DFT results

* V5S4 (space group I4/m): rev-vdW-DF2 DOS near E_F (about ±0.4 eV) 0.640 states/eV per atom
* VNb4O12 (space group P1), Ti_Nb center (site 2 of 4), 1 of 8 replaced: r²SCAN theoretical ε(lowest unoccupied) − ε(highest occupied) 0.594 eV
* awaruite (Ni3Fe), Zr_Fe center, 1 of 8 replaced: MACE-MPA-0 (machine-learned potential) ΔE_sub -0.5 eV
* ordered Ba2Ga3Al4Si0.5Ge0.5 (space group I-42m): HSE (remark: doubtful) DOS near E_F (about ±0.4 eV) 0.174 states/eV per atom
* PH4Br (space group P4/nmm), neutral Br vacancy, 48-atom cell: GW (G0W0 from r²SCAN) theoretical largest energy gap near the Fermi level 3.891 eV, theoretical ε(lowest unoccupied) − ε(highest occupied) 1.061 eV
* HfZrCuSi4 (001) surface (space group Cmcm), 7.3 Å thick: GGA-PBEsol workfunction 4.4 eV
* SrMgPd2Ga (space group I-4m2): r²SCAN+SOC formation energy -0.7 eV/atom
* ZrTi3N4 (space group Pmmm): PET-OMat-S (machine-learned potential) average volume per atom 10 Å³/atom
* TlHfSe2Cl (space group P21/m), Sb_Se center (3-fold site), 1 of 16 replaced: HSE theoretical largest energy gap near the Fermi level 1.139 eV, theoretical ε(lowest unoccupied) − ε(highest occupied) 0.000 eV
* Ti3Ta2NbGeSi2 (space group Amm2): GGA-PBEsol formation energy -0.6 eV/atom
* CoB2O4 (cobalt metaborate) (space group C2/c), Sb_Co center, x_Sb = 25%: PBEsol+SOC (remark: not the ground state) net spin magnetisation per cell 7.991 μB, max. atomic spin moment m_s 2.448 μB, magnitude of the largest atomic orbital magnetic moment 0.140 μB
* MgCo4Sn6 (space group I-42m), (001) surface, 9.3 Å film: r²SCAN DOS near E_F (about ±0.2 eV) 0.456 states/eV per atom
* In5NAsP2Sb (space group Pm): PET-OMAD-S (machine-learned potential) average volume per atom 25 Å³/atom
* Sr3ScIn12 (space group P4/mmm), V_Sr (q = 0) center (site 1 of 2), 32-atom host supercell: r²SCAN mean outward relaxation of the nearest neighbours around the defect -0.172 Å, maximum host-atom displacement Δr_max 0.263 Å
* fergusonite lanthanum orthoniobate, Y_Nb center, 1 of 4 replaced: HSE theoretical largest energy gap near the Fermi level 3.322 eV, theoretical ε(lowest unoccupied) − ε(highest occupied) 1.687 eV, net spin magnetisation per cell 2 μB, max. atomic spin moment m_s 0.809 μB; vs measured: undoped LaNbO4 (monoclinic fergusonite, C2/c): band gap = 4.35 eV (powder, UV-vis diffuse reflectance)
* Hf2TiSnS8 (space group P3m1), V_S (q = 0) center (site 8 of 8), 36-atom cell, chemical potentials of the pure elements: rVV10 (remark: doubtful) formation enthalpy 4.0 eV
* Sc4PdNi3 (space group R-3m): r²SCAN DOS near E_F (about ±0.4 eV) 0.652 states/eV per atom
* Zr2AuC (space group Cmcm): r²SCAN average volume per atom 17 Å³/atom
* B2 RhIn, Cd_In center, 1 of 16 replaced: GGA-PBEsol DOS near E_F (about ±0.4 eV) 0.472 states/eV per atom
* orthorhombic AGS: HSE unit cell dimension a 6.673 Å, b-axis length 8.075 Å, lattice constant c 6.488 Å, ρ_calc 4.593 g/cm³, average nearest-neighbor distance 2.349 Å, min. internuclear distance 2.278 Å; vs measured: AgGaS2 (Pna21): a = 6.577, b = 8.066, c = 6.451 Å (nanostructure, powder XRD, on the paper's own axes); AgGaS2 (chalcopyrite, I-42d): density = 4.72 g/cm³ (X-ray)
* Nb2RhAl3 (space group P63/mmc): GGA-PBEsol G_VRH 100.5 GPa, VRH-averaged elastic modulus E 252.9 GPa, elastic modulus C11 301.7 GPa, elastic modulus C12 87.37 GPa, elastic modulus C13 123.6 GPa, elastic modulus C33 301.1 GPa
* LaZnSi (space group P63/mmc): SevenNet-l3i5 (machine-learned potential) lowest optical phonon frequency at Γ (imaginary shown as negative) 64.41 cm^-1
* ordered Rb0.5Na0.5MgBi (space group P4mm), V_Na (q = 0) center, 24-atom cell, chemical potentials of the pure elements: MACE-MPA-0 (machine-learned potential) formation enthalpy 0.9 eV
* NbNi3, (0001) film, about 13 Å thick, with Ta for the outermost Nb: HISS DOS near E_F (about ±0.2 eV) 0.314 states/eV per atom